Calculated properties

WC run on HfZrAg2Cu2Al2 (P-4m2) finished: electronic DOS in a window of about ±0.2 eV centered on the Fermi energy = 0.343 states/eV per atom
HSE06 hybrid DFT run on TiAu2Zn (P4/mmm), on the lattice of ScAu2Zn finished: calculated band gap = 0.00 eV
r2SCAN meta-GGA run on LaPtAl3 (I4mm), lattice parameters set to SrPtAl3 values finished: average nearest-neighbor distance = 2.648 Å, mean bond length between the La site and its 16 nearest neighbours = 3.415 Å
MACE-MPA-0 (machine-learned potential) run on BAl3Sb4 (R3m), at 1 GPa finished: average volume per atom = 26.7 Å³/atom
AM05 run on NiAl2 (P-62m) finished: electronic DOS in a window of about ±0.2 eV centered on the Fermi energy = 0.365 states/eV per atom
r2SCAN meta-GGA run on Os2B3 (P63/mmc) finished: second-order elastic constant C33 = 939.0 GPa, second-order elastic constant C44 = 226.1 GPa, ν_VRH = 0.247, polycrystalline longitudinal sound velocity = 6.760 km s⁻¹, shear sound speed (polycrystalline) = 3.919 km s⁻¹, θD^el = 609.1 K
DFT (PBEsol) run on LaYPS (R3m) finished: second-order elastic constant C13 = 66.49 GPa, second-order elastic constant C33 = 133.9 GPa, second-order elastic constant C44 = 74.97 GPa, unscreened plasma energy averaged over polarisation directions = 4.705 eV, ab-plane unscreened plasma frequency = 4.628 eV, Drude plasma frequency for light polarized along c = 4.855 eV
DFT (PBEsol) run on Hf3NbN3 (R3m) finished: average volume per atom = 12.7 Å³/atom
r2SCAN meta-GGA run on Hf2TiZr6Ag3 (Cmmm), +3% biaxial strain in (001), no Poisson relaxation finished: softest optical mode frequency at q = 0 (negative if unstable) = 72.29 cm-1
r2SCAN meta-GGA run on lead(II) zirconate (PbZrO3) (Imma) finished: calculated band gap = 2.57 eV
DFT (PBEsol) run on Li3NbO4 (I-42m) (remark: doubtful) finished: hole conductivity effective mass (directional harmonic mean) = 2.193 m₀
HSE06 hybrid DFT run on CaMgAg2Zn (F222) finished: average volume per atom = 22.3 Å³/atom
GAM run on trilithium tantalate (Li3TaO4) (I-42m), lattice parameters set to Li3VO4 values finished: softest optical mode frequency at q = 0 (negative if unstable) = 252.4 cm-1, mean electronic dielectric constant ε∞ = 3.035, directionally averaged long-wavelength refractive index = 1.742, ne − no = -0.011
r2SCAN+D3(BJ) run on As4S7 (P-1) finished: density = 3.277 g/cc, average nearest-neighbor distance = 2.217 Å, cell parameter a = 8.261 Å, lattice parameter b = 8.262 Å, unit-cell parameter c = 8.685 Å, avg. 1NN shell distance (S site) = 2.339 Å
r2SCAN meta-GGA run on PbSnSeTe (C2/m) finished: Te–neighbour distance averaged over the 6 closest atoms = 3.194 Å
DFT (PBEsol) run on Nb4Ni4SiGe3 (I4mm), +0.75% uniaxial strain along [110] finished: average volume per atom = 13.9 Å³/atom
DFT (PBEsol) run on PbHgSSe (P3m1) (remark: doubtful) finished: CBM effective mass = 0.15 m₀
r2SCAN meta-GGA run on GdCo3B2 (P6/mmm) finished: magnetic moment = 1.33 μB/atom [experiment: net moment = 1.09 μB/atom (extrapolated to 0 K and infinite field, at 4.2 K, by magnetometry, on a polycrystal)]
rev-vdW-DF2 run on Ta3Ru4Cu (Pmmm), +4.5% uniaxial deformation along [001] finished: electronic DOS in a window of about ±0.2 eV centered on the Fermi energy = 0.373 states/eV per atom
DFT (PBEsol) run on VTa (P4/nmm), lattice parameters set to VW values finished: electronic DOS in a window of about ±0.2 eV centered on the Fermi energy = 1.378 states/eV per atom, average Fermi velocity = 4.320 10⁵ m/s, unscreened plasma energy averaged over polarisation directions = 7.894 eV, ab-plane unscreened plasma frequency = 7.874 eV, Drude plasma frequency for light polarized along c = 7.933 eV, (ρλ)_avg over directions = 4.200 10⁻¹⁶ Ω m²
r2SCAN meta-GGA run on InGaAl2N4 (I-4), +1.5% biaxial strain in the (001) plane finished: softest optical mode frequency at q = 0 (negative if unstable) = 185.0 cm-1
DFT (PBEsol) run on In3NbTe2 (I4/mmm) (remark: without LO-TO splitting) finished: highest phonon wavenumber at q = 0 (without LO–TO splitting) = 226 cm-1
r2SCAN+D3(BJ) run on Sr2CdO3 (Immm) finished: heat of formation = -2.45 eV/atom
r2SCAN meta-GGA run on HfTa2C3 (Immm) finished: average volume per atom = 11.5 Å³/atom
r2SCAN+rVV10 run on Ni3Si2 (R-3m) finished: heat of formation = -0.47 eV/atom [experiment: Ni3Si2 (orthorhombic, Cmc21): formation enthalpy = -224 kJ/mol (298 K)]
HSE06 hybrid DFT run on Y2In2GaN5 (R-3m), -2.25% equibiaxial strain in (10-10) finished: calculated band gap = 2.50 eV
rSCAN run on Al4PAsSb2 (P-4m2) finished: heat of formation = -0.44 eV/atom
r2SCAN meta-GGA run on RhCu2Mg3 (P4/mmm) finished: electronic DOS in a window of about ±0.2 eV centered on the Fermi energy = 0.317 states/eV per atom
HSE06 hybrid DFT run on KNa2BiBr6 (R3), +0.8% equibiaxial strain in (0001) finished: calculated Eg^dir = 4.552 eV, energy relative to the unstrained structure = 0.327 meV atom⁻¹, average of the two in-plane principal stresses (tension taken as positive) = 0.184 GPa
DFT (PBEsol) run on Ti2Se (P63/mmc), lattice parameters set to Ti2S values finished: softest optical mode frequency at q = 0 (negative if unstable) = 105.6 cm-1
DFT (PBEsol) run on ScTi2Nb3Mo3Ga3 (Cmm2) (remark: doubtful: it relaxed to a cell whose proportions differ from the given one's by over 8%) finished: compression modulus = 162 GPa
r2SCAN meta-GGA run on rhombohedral elemental bismuth, +0.8% equibiaxial strain in (11-20) finished: electronic DOS in a window of about ±0.2 eV centered on the Fermi energy = 0.074 states/eV per atom, energy relative to the unstrained structure = 0.700 meV atom⁻¹, average of the two in-plane principal stresses (tension taken as positive) = 0.398 GPa